crystal; symmetry; system; functional; result; experiment
MnIn₁₈Ga₁₇As₃₅Se; Pm, No. 6; -; r²SCAN+rVV10; bulk modulus K 66 GPa; -
Li₂SrO₂; Pnma, No. 62; -; r²SCAN; "shear modulus μ 49 GPa; Young's modulus of elasticity 124 GPa"; -
Zn₅GeF₁₂; C2/m, No. 12; -; HSE06; "calculated energy gap including spin-orbit interaction 4.73 eV; mass per unit volume 4.67 g/cm³; energy above the convex hull of competing phases 55 meV/atom"; -
Li₆Mg₆In₆Te₁₇Se; P1, No. 1; -; r²SCAN; "mass per unit volume 4.33 g/cm³; energy above the convex hull of competing phases 28 meV/atom; cohesion energy 2.96 eV per atom"; -
TiV₂W; Fm3̄m, No. 225; -; r²SCAN; "shear modulus μ 64 GPa; Young's modulus of elasticity 170 GPa"; -
fergusonite YNbO4; C2/c; -; LDA; volume 11.7 Å³/atom; volume = 12.22 Å³/atom (diffraction)
Cu₃Se₂; P4̄2₁m, No. 113; (301) surface, slab: large; RPBE; "DFT (RPBE) adsorption energy for H* 0.27 eV; E_ads of CO (RPBE) -0.37 eV; DFT-RPBE adsorption energy of atomic hydrogen minus that of CO 0.64 eV"; -
vanadium(IV) oxide(B); -; (100) surface; r²SCAN; WF 5.22 eV; VO2 (P21/c): work function = 4.81 eV
Li2CdSiSe4; I-42m; -; HSE06+D3; heat of formation -0.95 eV per atom; -
Co₂NiPt₃; C2/m, No. 12; -; r²SCAN; magnetization M 0.98 μ_B/atom; -
Li₂Sr₃B₂₆; Pbam, No. 55; -; r²SCAN; "mass per unit volume 3.06 g/cm³; energy above the convex hull of competing phases 46 meV/atom; cohesion energy 5.85 eV per atom"; -
ReN₂H; P6₃mc, No. 186; (101̄3) surface; r²SCAN+rVV10; surface energy γ 2.22 J/m^2; -